AsTaF<sub>8</sub> (Cmmm) by PBE (remark: doubtful) -> hole mass (harmonic mean over directions) 2.995 m_e
TaIrO<sub>4</sub> (Pmn2<sub>1</sub>) by LDA (remark: doubtful: it includes the strain energy of another functional's geometry) -> formation energy -2.3 eV/atom
Sn<sub>2</sub>SeTe (P4/mmm), ε<sub>biax</sub> = +2.25% in the (100) plane, all other strains zero by MACE-MPA-0 (machine-learned potential) -> energy relative to the unstrained cell 8.526 meV/atom, mean in-plane stress, positive in tension 1.917 GPa
In2Al4NSb5 (P3m1), at 4.5 GPa by PBEsol -> change in volume -7.321 %
Sc<sub>2</sub>InGaO<sub>6</sub> (R3), ε<sub>biax</sub> = +0.5% in the (0001) plane by LDA (remark: doubtful) -> hole mass (harmonic mean over directions) 2.574 m_e
PbCaTi<sub>2</sub>O<sub>6</sub> (P4/mmm), at a pressure of 3 GPa by PBE -> change in volume -1.652 %
ZrTi3O8 (Pm) by HSE06 -> calculated smallest direct gap 4.612 eV
CsCl-type YAg by PET-OMat-S (machine-learned potential) (remark: without LO-TO splitting) -> highest zone-center phonon frequency 118 cm-1
La<sub>4</sub>MnFe<sub>3</sub>Si<sub>4</sub> (P-4m2) by PBEsol -> formation energy -0.6 eV/atom
LiBS<sub>2</sub> (lithium metathioborate) (P3m1), uniaxial [0001] strain of +2%, laterally clamped by PBEsol -> hole mass (harmonic mean over directions) 0.878 m_e
HfZrO<sub>4</sub> (HZO) (P-4m2) by PET-MAD-S 1.6 (machine-learned potential) -> volume 11 Å³/atom
Zr<sub>2</sub>Ti<sub>2</sub>NbN<sub>5</sub> (Immm), ε<sub>biax</sub> = +3% in the (100) plane, all other strains zero by r2SCAN -> mean distance to the nearest neighbour 2.218 Å, shortest distance from Zr to its first shell of neighbours 2.243 Å, longest distance from Zr to its first shell of neighbours 2.332 Å
KYSn<sub>2</sub>O<sub>6</sub> (Fm-3m) by r2SCAN (remark: doubtful) -> hole mass (harmonic mean over directions) 1.040 m_e
TiCu (P-6m2) by LDA -> density of states within about 0.2 eV of the Fermi level 0.989 states/eV per atom, mean Fermi velocity 3.090 10⁵ m/s
BaNiS2 (P4/nmm), -1% uniaxial strain along [110] by RPBE (remark: doubtful) -> density of states within about 0.2 eV of the Fermi level 0.475 states/eV per atom
Sr<sub>2</sub>Ag<sub>2</sub>CTe (P-6m2) by PBEsol -> volume 24 Å³/atom
C<sub>3</sub>Si (P6<sub>3</sub>mc) by PET-OMat-S (machine-learned potential) (remark: without LO-TO splitting) -> highest zone-center phonon frequency 1111 cm-1
CuAuSn<sub>6</sub>Bi<sub>2</sub> (C2) by MACE-MPA-0 (machine-learned potential) -> bulk modulus 46 GPa
GeSi3 (Pmn21), +3% biaxial strain in the (010) plane, other dimensions held by Tersoff (force field) (remark: without LO-TO splitting) -> highest zone-center phonon frequency 487 cm-1; vs lab value: Si0.75Ge0.25 (diamond-type random alloy, Fd-3m): highest zone-centre phonon = 502 cm⁻¹ (film, 300 K, Raman scattering)
zinc-blende CdTe (F-43m) by PBE -> density 5.499 g/cm³, mean distance to the nearest neighbour 2.866 Å, lattice constant a 6.618 Å, shortest distance from Cd to another atom 2.866 Å; vs lab value: density = 5.86 g/cm³ (cubic), a = 6.482 Å (zincblende, 298 K)
Ti<sub>5</sub>WC<sub>3</sub> (Cm) by PBEsol -> volume 13 Å³/atom
Al<sub>3</sub>NSb<sub>2</sub> (P3m1), ε<sub>biax</sub> = -2.4% in the (0001) plane by MACE-MPA-0 (machine-learned potential) (remark: doubtful: it relaxed to a cell whose proportions differ from the given one's by over 8%) -> energy relative to the unstrained cell 0.734 meV/atom, mean in-plane stress, positive in tension 0.013 GPa
hcp tantalum (P6<sub>3</sub>/mmc) by AM05 -> volume 18 Å³/atom; vs lab value: Ta (P-421m): volume = 18.44 Å³/atom (295 K, diffraction)
Ga<sub>2</sub>NP (P3m1) by PBE -> lattice constant a 3.558 Å, lattice constant c 17.63 Å, density 4.752 g/cm³, mean distance to the nearest neighbour 2.099 Å, shortest distance from N to its first shell of neighbours 1.965 Å, longest distance from N to its first shell of neighbours 2.127 Å